cubic CsRbNaIrCl6 (space group F-43m) by MACE-MPA-0+D3(BJ) (machine-learned potential) -> average volume per atom 26.8 Å³ per atom
TiTaRe2 (space group Pmmm) by SevenNet-l3i5 (machine-learned potential) -> average volume per atom 15.9 Å³ per atom
YCu6Sb (space group P4/mmm) by HSE06 -> average volume per atom 15.8 Å³ per atom
tetragonal Au3Al (space group P4/mmm) by HSE06 -> average volume per atom 16.9 Å³ per atom
tetragonal In2GeO (space group I-42d) by LDA -> density of states N(E) averaged over approximately E_F ± 0.2 eV 0.113 states/eV per atom
La2CCl (space group R-3m) by HSE06 -> average volume per atom 23.6 Å³ per atom; vs lab value: volume 23.54 Å³/atom (diffraction)
Ta2AlCo5 (space group C222) by optB86b-vdW (remark: doubtful: it includes the strain energy of another functional's geometry) -> enthalpy of mixing ΔH_mix from the I4/mmm end members TaAl3 and TaCo3 -43.24 meV per atom
orthorhombic ordered Cd0.75Zn0.25Te (space group Pmm2) by Stillinger-Weber (force field) -> average volume per atom 32.5 Å³ per atom
monoclinic Ge5C (space group P2_1), [010] axis strained by +4.5%, remaining dimensions unchanged by GGA-PBEsol (remark: without LO-TO splitting) -> highest Γ-point phonon frequency 513 1/cm
tetragonal YScCu2 (space group P4/mmm) by HSE06 -> density of states N(E) averaged over approximately E_F ± 0.2 eV 0.500 states/eV per atom, Fermi-surface average of v_F 5.740 10⁵ m/s, arithmetic mean of the Voigt and Reuss shear moduli 36.06 GPa, E_VRH 93.52 GPa, C11 118.9 GPa, C12 50.22 GPa
trigonal W3RuN4 (space group P3m1) by GGA-PBEsol -> density of states N(E) averaged over approximately E_F ± 0.2 eV 0.627 states/eV per atom
AlSb by r²SCAN -> lattice parameter a 6.184 Å, calculated density 4.178 g/cm^3, average nearest-neighbor distance ⟨d_NN⟩ 2.678 Å, shortest Al nearest-neighbour distance 2.678 Å, longest Al bond length in the first coordination shell 2.678 Å; vs lab value: a = 6.14 Å (zincblende, 298 K), density 4.26 g/cm³ (300 K)
Ti2SiGe (space group P2/m) by HSE06 -> E_f -0.54 eV atom⁻¹
rhombohedral YCdNS (space group R-3m), using the YZnNS cell parameters by rVV10 -> lowest zone-center optical phonon frequency (negative if imaginary) 53.69 1/cm
monoclinic Y4SeS3Te2 (space group C2) by GGA-PBEsol -> incompressibility 47 GPa
C15 YNi2 by LDA (VWN) -> density of states N(E) averaged over approximately E_F ± 0.2 eV 0.512 states/eV per atom
MoO3-II (space group P2_1/m), (001) in-plane biaxial strain of +4.5% by LDA (remark: without LO-TO splitting) -> highest Γ-point phonon frequency 1024 1/cm; vs lab value: unstrained MoO3 (α, orthorhombic, Pnma): highest zone-centre phonon 995 cm⁻¹ (powder, Raman-active modes only, Raman scattering)
trigonal In3BN3P (space group P3m1) by HISS -> average volume per atom 14.4 Å³ per atom
V5Co (space group P2/m) by HSEsol -> calculated energy gap 0.00 eV
BaZnGe (space group P-6m2) by GGA-PBEsol (remark: doubtful) -> electron-phonon resistivity at 300 K 126.0 μΩ cm
monoclinic ordered Hf0.75Zr0.25S2 (space group C2/m) by HSE06 -> calculated energy gap 1.30 eV
tetragonal ordered GaP0.2As0.8 (space group I-4m2), +1.6% equibiaxial strain in (001), other strain components zero by TM (remark: doubtful: the cell isn't fully relaxed) -> strain energy 6.310 meV per atom, average of the two in-plane principal stresses (tension taken as positive) 2.700 GPa
cubic Li2SrOsO6 (space group Fm-3m) by HSE06 -> calculated energy gap 1.92 eV
monoclinic Ba2CaSnSe3S (space group Pm) by PET-MAD-S 1.6 (machine-learned potential) -> E_f -1.86 eV atom⁻¹
orthorhombic AlGa2NAs2 (space group Imm2), +2.25% strain applied along the [100] axis by r²SCAN (remark: without LO-TO splitting) -> highest Γ-point phonon frequency 461 1/cm
tetragonal GeSi6C (space group P-42m), using the SnSi6C cell parameters by GGA-PBEsol -> density of states N(E) averaged over approximately E_F ± 0.2 eV 0.074 states/eV per atom
orthorhombic Hf2Mo2C3N (space group Pmmm) by r²SCAN -> average volume per atom 11.4 Å³ per atom
orthorhombic Sr2Bi3 (space group Immm), using the Ba2Bi3 cell parameters by r²SCAN -> density of states N(E) averaged over approximately E_F ± 0.2 eV 0.436 states/eV per atom
tetragonal V4Si3GeS4 (space group I-42m) by rev-vdW-DF2 -> density of states N(E) averaged over approximately E_F ± 0.4 eV 0.637 states/eV per atom
tetragonal Ca3W2As6 (space group I4/mmm) by rev-vdW-DF2 -> E_f -0.38 eV atom⁻¹
trigonal InMnGaF6 (space group P312), +3% equibiaxial strain in (0001), other strain components zero by r²SCAN+rVV10 -> maximum spin magnetic moment on a single atom 4.464 μB, strain energy 11.62 meV per atom, average of the two in-plane principal stresses (tension taken as positive) 3.659 GPa
cubic BeZn3Te4 (space group P-43m), (001) in-plane biaxial strain of -3% by TM -> calculated energy gap 1.76 eV